First-principles data

## C7H5IO2 (space group P21), at p = 1.5 GPa
r2SCAN+D3(BJ) results
remark: without LO-TO splitting
highest Γ-point phonon frequency: 3217 cm⁻¹

## MnFe2 (space group Immm)
DFT (r2SCAN) results
remark: not the ground state; doubtful; without LO-TO splitting
highest Γ-point phonon frequency: 255 cm⁻¹

## RuKCs2C6N6 (space group Fm-3m)
SevenNet-0 (machine-learned potential) results
remark: without LO-TO splitting
highest Γ-point phonon frequency: 2165 cm⁻¹

## Sn2Sc2O7 (space group C2/m)
SevenNet-0 (machine-learned potential) results
remark: without LO-TO splitting
highest Γ-point phonon frequency: 914 cm⁻¹

## Sc2In2AlN5 (space group R3m)
PET-OMAD-S (machine-learned potential) results
remark: without LO-TO splitting
highest Γ-point phonon frequency: 656 cm⁻¹

## PdNi3 (space group I4/mmm)
EAM (force field) results
remark: without LO-TO splitting
highest Γ-point phonon frequency: 280 cm⁻¹

## HfZnO3 (space group R-3)
PET-OMat-S (machine-learned potential) results
remark: without LO-TO splitting
highest Γ-point phonon frequency: 641 cm⁻¹

## Bi2Sc2Cs2S (space group I4/mmm)
rVV10 results
remark: without LO-TO splitting
highest Γ-point phonon frequency: 363 cm⁻¹

## AuNi2Ta2 (space group P4/mbm)
SevenNet-l3i5 (machine-learned potential) results
remark: without LO-TO splitting
highest Γ-point phonon frequency: 299 cm⁻¹

## C11H12FIN4O3 (space group P1), at 0.5 GPa
r2SCAN+D3(BJ) results
remark: without LO-TO splitting
highest Γ-point phonon frequency: 3723 cm⁻¹

## C4H5N3Se5 (space group P-1)
r2SCAN+D3(BJ) results
remark: without LO-TO splitting
highest Γ-point phonon frequency: 3481 cm⁻¹

## Cu2NiCo3 (space group Amm2)
MACE-MPA-0 (machine-learned potential) results
remark: without LO-TO splitting
highest Γ-point phonon frequency: 245 cm⁻¹

## InScPo2 (space group P-3m1)
DFT (PBEsol) results
remark: without LO-TO splitting
highest Γ-point phonon frequency: 225 cm⁻¹

## Li3RhLa4 (space group Pmm2)
DFT (PBEsol) results
remark: without LO-TO splitting
highest Γ-point phonon frequency: 362 cm⁻¹

## SnSr3Ge5P6 (space group Cm)
PET-OMat-S (machine-learned potential) results
remark: without LO-TO splitting
highest Γ-point phonon frequency: 279 cm⁻¹

## Ir2HfY (space group P4/mmm)
SOGGA results
remark: without LO-TO splitting
highest Γ-point phonon frequency: 198 cm⁻¹

## NiAu7 (space group I4/mmm)
PET-OMat-S (machine-learned potential) results
remark: without LO-TO splitting
highest Γ-point phonon frequency: 154 cm⁻¹

## 2H-zinc monosulfide, +3% (11-20) biaxial strain
DFT (r2SCAN) results
remark: without LO-TO splitting
highest Γ-point phonon frequency: 317 cm⁻¹
expt.: unstrained ZnS (F-43m): highest zone-centre phonon 276.9 cm⁻¹ (inelastic neutron scattering at room temperature)

## barium tetragermanate (BaGe4O9) (space group P321), (11-20) biaxial strain, ε_∥ = +1.6%, ε_⊥ = 0
DFT (r2SCAN) results
remark: without LO-TO splitting
highest Γ-point phonon frequency: 892 cm⁻¹

## SnY4AsS2 (space group P2/m)
PET-OMAD-S (machine-learned potential) results
remark: without LO-TO splitting
highest Γ-point phonon frequency: 276 cm⁻¹

## MgCu2SiS4 (space group I-42m)
PET-OMat-S (machine-learned potential) results
remark: without LO-TO splitting
highest Γ-point phonon frequency: 486 cm⁻¹

## AgPt4Mg (space group F-43m)
PET-OMat-S (machine-learned potential) results
remark: without LO-TO splitting
highest Γ-point phonon frequency: 254 cm⁻¹

## ZnPd2Ni4Mo (space group P-4m2)
MACE-MPA-0 (machine-learned potential) results
remark: without LO-TO splitting
highest Γ-point phonon frequency: 229 cm⁻¹

## ZrAu4 (space group I4/m)
DFT (PBEsol) results
remark: without LO-TO splitting
highest Γ-point phonon frequency: 177 cm⁻¹